First-principles data

| Formula | Symmetry | Case | Theory | Atomic volume [Å³ per atom] | experiment |
|---|---|---|---|---|---|
| HfTa | #221 | -2.25% biaxial strain in the (001) plane | PET-OMAD-S (machine-learned potential) | 19.3 | - |
| As₂CdCs₂Zn | #115 | - | DFT-HSE06 | 30.9 | - |
| Zn3AsCl3 | Pm | - | optB88-vdW | 25.4 | - |
| C₄HfSiZr₂ | #156 | - | DFT-r2SCAN | 14.8 | - |
| XeC2O4F2 | C2/m | -3% biaxial strain in the (100) plane | rVV10 | 16.3 | - |
| CoNiSi | #62 | at 10 GPa | DFT-r2SCAN | 10.1 | - |
| C₁₀H₉BrClNO₂ | #4 | at 4 GPa | PET-OMAD-S+D3(BJ) (machine-learned potential) | 8.7 | C10H9BrClNO2 (P21) at ambient pressure: volume = 10.69 Å³/atom (110 K, diffraction) |
| Mg₂O₇SrTi₂ | #8 | - | SevenNet-0 (machine-learned potential) | 11.6 | - |
| CaPt6B2 | P6/mmm | at 1.5 GPa | DFT-r2SCAN | 16.2 | - |
| C₂Hf₃Sb | #194 | +0.75% biaxial strain in the (0001) plane | DFT-r2SCAN | 15.8 | - |
| Cs3SF | Pm-3m | - | SevenNet-l3i5 (machine-learned potential) | 37.0 | - |
| BaCu2Se2 | Pnma | +1.2% biaxial strain in the (001) plane | DFT-PBEsol | 21.3 | unstrained BaCu2Se2 (Pnma): volume = 21.75 Å³/atom (diffraction) |
| Co₂Ni₃Pt₂ | #160 | - | EAM (force field) | 12.1 | - |
| MgSSe₂Te₃Zn₅ | #6 | - | DFT-PBEsol | 25.1 | - |
| Cl₂I₂K₂Mg | #139 | at 2 GPa | optB88-vdW | 29.2 | - |
| CaPS₃ | #148 | +4.5% uniaxial strain along [1-100] | rev-vdW-DF2 | 24.0 | - |
| Al₂Ru | #139 | -1% uniaxial strain along [110] | DFT-r2SCAN | 13.6 | - |
| indium arsenide | #194 | - | r²SCAN-L | 23.6 | InAs (F-43m): volume = 27.79 Å³/atom (diffraction) |
| CuIrNb₂Ti₂ | #123 | - | DFT-PBEsol | 15.5 | - |
| Fe3PtCo4 | P4/mmm | - | PET-OMat-S (machine-learned potential) | 12.0 | - |
| Ge₂S₃Sn₄Te₃ | #10 | at 3 GPa | vdW-DF3-opt2 | 25.5 | - |
| BiInS₂ | #12 | at 3 GPa | DFT-PBEsol | 24.0 | - |
| rhombohedral graphite (C) | R-3m | -0.5% uniaxial strain along [11-20] | r²SCAN+rVV10 | 8.7 | unstrained C (R-3m): volume = 8.74 Å³/atom (diffraction) |
| Zn2Al2N2SO | Pm | - | DFT-PBEsol | 12.8 | - |
| NiPt₂Sn | #123 | - | PET-OMat-S (machine-learned potential) | 15.6 | - |
| beta-gallium(III) selenide | - | +1% uniaxial strain along [010] | SevenNet-0 (machine-learned potential) | 26.2 | unstrained Ga2Se3 (Cc): volume = 24.56 Å³/atom (diffraction) |
| TaNb2MoW12 | Fmmm | at 12 GPa | DFT-r2SCAN | 15.6 | - |
| Ag₂HgSe₂SiTe₂ | #6 | -3.6% uniaxial strain along [001] | MACE-MPA-0 (machine-learned potential) | 29.4 | - |
| dicobalt boride | #140 | - | DFT-r2SCAN | 8.6 | volume = 8.85 Å³/atom (diffraction) |
| HI₂Sc | #160 | - | r²SCAN+D3(BJ) | 23.7 | - |
| B₂BaNa₂O₆Sr | #8 | - | DFT-HSE06 | 13.0 | - |
| HfSe₆VZr | #146 | - | r²SCAN+D3(BJ) | 23.4 | - |